First-principles data

Crystal  Symmetry  Case  Method  Remark  Result  measured
BaIrPdO6  P312  -1.6% biaxial strain in the (0001) plane  LAK  -  magnetic moment 0.33 μB per atom  -
ZnF2  R-3m  -  rev-vdW-DF2  -  lattice constant a 3.191 Å; lattice constant c 12.22 Å; density 4.778 g/cm³; mean distance to the nearest neighbour 2.073 Å  ZnF2 (tetragonal, P42/mnm): density = 4.84 g/cm³
Al2Zn6MgLi3  R3m  -  HSE06  -  volume 16.5 Å³ per atom  -
Nb2P3  P-6m2  -  mBEEF  -  density of states within about 0.2 eV of the Fermi level 0.724 states/eV per atom  -
W4Ta  R-3m  biaxial ε_∥ = +1%, (11-20) plane  EAM (force field)  without LO-TO splitting  highest zone-center phonon 197 cm⁻¹  -
AuTa4SiC2  P-6m2  -  PBEsol  -  lowest optical phonon at the zone centre (negative if imaginary) 65.15 cm⁻¹; resistivity from phonons at 300 K (in the basal plane) 32.63 μΩ cm; resistivity from phonons at 300 K (along c) 74.15 μΩ cm; electron-phonon coupling constant λ 0.581; electrons' mean free path at 300 K 4.090 nm  -
Pt6AlGe  I-42m  -  r2SCAN  -  formation energy -0.52 eV per atom  -
Cu2ZrP2  P-3m1  -  OFR2  -  volume 15.2 Å³ per atom  -
Cd4SbAsI2  I-4  -  optB88-vdW  doubtful: it includes the strain energy of another functional's geometry  formation energy -0.39 eV per atom  -
CaSb2S4  R-3m  -  SevenNet-l3i5+D3(BJ) (machine-learned potential)  without LO-TO splitting  highest zone-center phonon 293 cm⁻¹  -
GaZnSm2  P4/mmm  -  PBEsol  -  formation energy -0.41 eV per atom  -
Sn2AlCuO6  R3  pressure: 8 GPa  r2SCAN  -  volume 10.4 Å³ per atom  -
Ag2CuSr3As3  R32  pressure: 6 GPa  PET-OMat-S (machine-learned potential)  -  volume 22.5 Å³ per atom  -
AlNi2AgO4  I-42m  biaxial ε_∥ = +2.4%, (110) plane  HSE06  -  magnetic moment 0.50 μB per atom  -
Zn2Cd4SeS3Te2  C2  -4.5% equibiaxial strain in (001), other strain components zero  LDA  -  theoretical band gap 0.63 eV  -
Ba2As  I4/mmm  +3% equibiaxial strain in (100), other strain components zero  HSE06  -  density of states within about 0.2 eV of the Fermi level 0.348 states/eV per atom; energy relative to the unstrained cell 15.77 meV/atom; mean in-plane stress, positive in tension 2.092 GPa  -
HfMoGe2  Imm2  -  PBEsol  -  formation energy -0.17 eV per atom  -
RuRh3  Pmmm  -  HISS  -  theoretical band gap 0.00 eV  -
Zr2NbCo2  Immm  -  optPBE-vdW  -  formation energy -0.28 eV per atom  -
Al6CuRu  Cmmm  -  r2SCAN  -  density of states within about 0.2 eV of the Fermi level 0.364 states/eV per atom  -
Mn3Mo  Immm  -  PBEsol+DMFT  -  largest lasting moment of a d shell in the paramagnet 1.443 μB; largest instantaneous moment of a d shell 2.407 μB; mass enhancement of the quasiparticles 2.690  -
WHfSe2Te2  P3m1  -  LDA  -  density of states within about 0.2 eV of the Fermi level 0.327 states/eV per atom  -
AgNCO  P21/m  -3% [100] uniaxial strain  HSE06+D3  without LO-TO splitting  highest zone-center phonon 2308 cm⁻¹  unstrained AgNCO (P21/m): highest zone-centre phonon = 2152 cm⁻¹ (powder, FT-IR absorption)
SnZnPb2Se4  P2/m  -  r2SCAN  -  lowest optical phonon at the zone centre (negative if imaginary) -68.09 cm⁻¹  -